Simulation summary

Formula & Space group & System & measured & Theory & Result \\
\hline
LaYNb₂O₈ & C2 & Zr(Nb) defect (site 2 of 2), Zr doping level: 25% & - & DFT (PBE) & total spin magnetic moment of the cell 0.950 μB; maximum local spin moment 0.189 μB \\
α-CuV₂O₆ & P1̄ & (1 0 0) surface, film 13.3 angstroms in thickness & - & DFT (LDA) & nearest-neighbor distance averaged over all atoms 1.721 Å; film thickness (nucleus to nucleus) 12.11 Å; shortest interatomic distance 1.652 Å \\
ScCu₂InO₄ & C2/m & (0 1 0) surface, film 6.5 angstroms in thickness & - & HSEsol & valence band maximum below the vacuum level 5.42 eV \\
fluorite-type CoSi₂ & - & (1 1 0) surface, film 3.8 angstroms in thickness & - & DFT (PBE) & DOS near EF (about ±0.2 eV) 0.647 states/eV per atom \\
KBe₂BO₃F₂ & R32 & - & a = 4.427, c = 18.744 Å (diffraction) & DFT (PBEsol) & unit-cell parameter a 4.428 Å; c lattice constant 18.87 Å \\
ScInO₃ & R3̄ & (112̄0) surface, film 10.7 angstroms in thickness & - & DFT (r2SCAN) & electron affinity χ 4.00 eV \\
MnP₂GeSe₆ & C2 & - & - & rev-vdW-DF2 & me* 1.49 m_e \\
TaWC & P3m1 & (112̄0) surface, film 4.6 angstroms in thickness & - & PET-OMAD-S (machine-learned potential) & E_surf 3.55 J m⁻² \\